According to PET-OMat-S (machine-learned potential), LaYCo in Immm (+0.8% uniaxial strain along [100]) has a frequency of the lowest Γ-point optical mode (negative values denote imaginary frequencies) of 38.41 1/cm. According to evGW0@r²SCAN, IO3Rb in Pmn21 has a photon energy at which the absorption coefficient reaches 10 μm⁻¹ of 4.646 eV, a spectral reflectance at 589 nm of 10.98 %, a 589 nm refractive index of 1.991, an extinction coefficient κ (λ = 589 nm) of 0.000, a 193 nm refractive index of 2.134 and an extinction coefficient κ (λ = 193 nm) of 0.945. At the rVV10 level, LuScTi4Co6 in I4/mmm shows a calculated band-gap energy of 0.00 eV. According to LDA, SbP3O4F4 in P1 (on the lattice of AsP3O4F4) has a calculated minimum direct energy gap of 3.498 eV. According to r²SCAN, Zr3Ti6CN2 in C2/m (+2.4% biaxial strain in the (001) plane, other dimensions held) has a frequency of the lowest Γ-point optical mode (negative values denote imaginary frequencies) of 113.7 1/cm. According to AM05, LaAuPd2 in R3m has a calculated band-gap energy of 0.00 eV. According to r²SCAN+rVV10, FeO4Ta in I-4m2 (-3.6% (001) biaxial strain, out-of-plane dimension fixed) has a strain energy Es of 57.30 meV/atom and an average of the two in-plane principal stresses (tension taken as positive) of -22.66 GPa. According to HSE06, AgBa2CuS4 in C2/m (at the lattice parameters of Sr2AgCuS4) has a calculated band-gap energy of 0.67 eV. At the Stillinger-Weber (force field) level, Cd5ZnSeS3Te2 in Cm (-1% biaxial strain in the (010) plane) shows a strain energy Es of 1.882 meV/atom and an average of the two in-plane principal stresses (tension taken as positive) of -1.120 GPa. At the BEEF-vdW level, GaIrRhSc in F-43m shows a DOS within ~0.2 eV of EF of 0.204 states/eV per atom, an average electron speed at the Fermi level of 4.210 10⁵ m/s, a shear modulus (VRH average) of 72.31 GPa, an E_Hill of 190.2 GPa, an elastic modulus C11 of 241.2 GPa and an elastic modulus C12 of 136.1 GPa. At the r²SCAN level, ordered Co5Si0.5Ge0.5 in Imm2 shows a heat of formation of -0.06 eV/atom. According to PBEsol, wurtzite CdS has an atomic volume of 24.9 Å3/atom. As measured, CdS (P63mc) has a volume of 25.12 Å³/atom (diffraction).